First-principles data

Sn3GeS4 in Pm by LDA -> mean electron effective mass 0.23 m_e
La6Tl3In in Pmm2 by vdW-DF-cx (remark: doubtful) -> density of states within about 0.2 eV of the Fermi level 1.040 states/eV per atom
SrMgNiGa in R3m, No. 160 by MACE-MPA-0 (machine-learned potential) -> shear modulus (Hill average) 18.61 GPa, Young's modulus (Hill average) 47.89 GPa, elastic constant C11 79.87 GPa, elastic constant C12 30.91 GPa, elastic constant C13 25.21 GPa, elastic constant C33 38.75 GPa
Te in P3221, No. 154 by PET-OMat-S+D3(BJ) (machine-learned potential) -> volume 33.5 Å³/atom
KCdP in P63/mmc, No. 194 by PBEsol -> formation energy -0.35 eV/atom
CMo2 in P-3m1, No. 164, biaxially strained by +1.5% in the (10-10) plane by r²SCAN+rVV10 -> density of states within about 0.2 eV of the Fermi level 0.485 states/eV per atom, mean Fermi velocity 6.321 10⁵ m/s, energy relative to the unstrained cell 9.704 meV/atom, mean in-plane stress, positive in tension 8.236 GPa
Sn2GeSi2 in R-3m, No. 166 by PET-MAD-S 1.6 (machine-learned potential) -> elastic constant C44 26.75 GPa, Poisson's ratio (Hill average) 0.283, Vickers hardness (empirical estimate) 4.497 GPa, longitudinal speed of sound in a polycrystal 4.602 km/s, transverse speed of sound in a polycrystal 2.532 km/s, elastic Debye temperature 282.9 K
Ga2Al4InP7 in Cm, No. 8 by HSE06 -> volume 21.2 Å³/atom
InAu2Bi in Pm, at 4 GPa by PBEsol -> calculated band gap 0.00 eV
MnAl in P4/mmm, No. 123, at a pressure of 5 GPa by MACE-MPA-0 (machine-learned potential) -> volume 12.5 Å³/atom
Cr2InB2 in Cmmm, No. 65 by r2SCAN -> lowest optical phonon at the zone centre (negative if imaginary) 115.6 cm⁻¹
Rb3TeO3F3 in R3, No. 146 by SevenNet-l3i5 (machine-learned potential) (remark: without LO-TO splitting) -> highest zone-center phonon frequency 738 cm-1
AgSb in Fm-3m, No. 225 by PBEsol -> density of states within about 0.2 eV of the Fermi level 0.489 states/eV per atom, mean Fermi velocity 11.62 10⁵ m/s, Drude plasma energy (mean over directions) 8.979 eV, resistivity times mean free path, ρλ (mean over directions) 7.447 10⁻¹⁶ Ω m²
NiPd3In4 in Im-3m, No. 229 by PET-OMAD-S (machine-learned potential) -> transverse speed of sound in a polycrystal 1.862 km/s, elastic Debye temperature 244.8 K
chalcopyrite CuInS2, biaxially strained by +3% in the (001) plane by PBEsol (remark: without LO-TO splitting) -> highest zone-center phonon frequency 306 cm-1; vs experimental value: unstrained CuInS2 (I-42d): highest zone-centre phonon 328 cm⁻¹ (infrared spectroscopy)
M-YTaO4 in C2/c by PET-OMAD-S (machine-learned potential) -> volume 12.1 Å³/atom; vs experimental value: YTaO4 (P2/c): volume 12.25 Å³/atom (diffraction)
WTi4 in C2/m, No. 12 by r2SCAN -> formation energy 0.02 eV/atom
TiAuIn2 in P4/mmm, No. 123 by BLYP -> lowest optical phonon at the zone centre (negative if imaginary) 35.81 cm⁻¹
Ca2Sb in P4/nmm, No. 129 by r2SCAN -> resistivity times mean free path, ρλ (along c) 66.46 10⁻¹⁶ Ω m²
Cs3Li3P2 in R-3m, No. 166 by MACE-MPA-0 (machine-learned potential) (remark: without LO-TO splitting) -> highest zone-center phonon frequency 498 cm-1
Ta2CoRu5 in I4/mmm, No. 139, at a pressure of 3 GPa by OFR2 -> density of states within about 0.2 eV of the Fermi level 1.075 states/eV per atom
L21 Zr2TiAl by EAM (force field) (remark: without LO-TO splitting) -> highest zone-center phonon frequency 228 cm-1
K2TlGaSe6 in Cm by optB88-vdW -> calculated band gap 0.23 eV
Pd4GeSi in P4mm, No. 99, in the Ni4GeSi lattice by r2SCAN -> mean distance to the nearest neighbour 2.219 Å, mean distance from the Pd site to its first shell of neighbours 2.512 Å
Al2TaC3 in P-3m1, No. 164, biaxially strained by -2% in the (10-10) plane by r2SCAN -> density of states within about 0.2 eV of the Fermi level 0.278 states/eV per atom, energy relative to the unstrained cell 12.64 meV/atom, mean in-plane stress, positive in tension -10.23 GPa
InGa3SbAs3 in Pm, No. 6 by PBEsol -> formation energy -0.21 eV/atom
CaTlSeCl in R3m, No. 160 by r²SCAN+rVV10 -> lowest optical phonon at the zone centre (negative if imaginary) 59.33 cm⁻¹
CGe7 in Pmm2, No. 25 by GFN1-xTB (tight binding) -> lowest optical phonon at the zone centre (negative if imaginary) -52.84 cm⁻¹
ZrTiSe4 in P2/m, No. 10 by r²SCAN+D3(BJ) (remark: without LO-TO splitting) -> highest zone-center phonon frequency 289 cm-1
β-HfMo2O8, uniaxially strained by -3% along [100] by PBEsol -> volume 12.9 Å³/atom
K2CoF2Br2 in C2/m, No. 12, biaxially strained by -1% in the (001) plane by PBEsol+DMFT -> largest lasting moment of a d shell in the paramagnet 2.949 μB, largest instantaneous moment of a d shell 2.962 μB
Cs2NaZnF6 in Fm-3m, No. 225 by WC -> volume 16.4 Å³/atom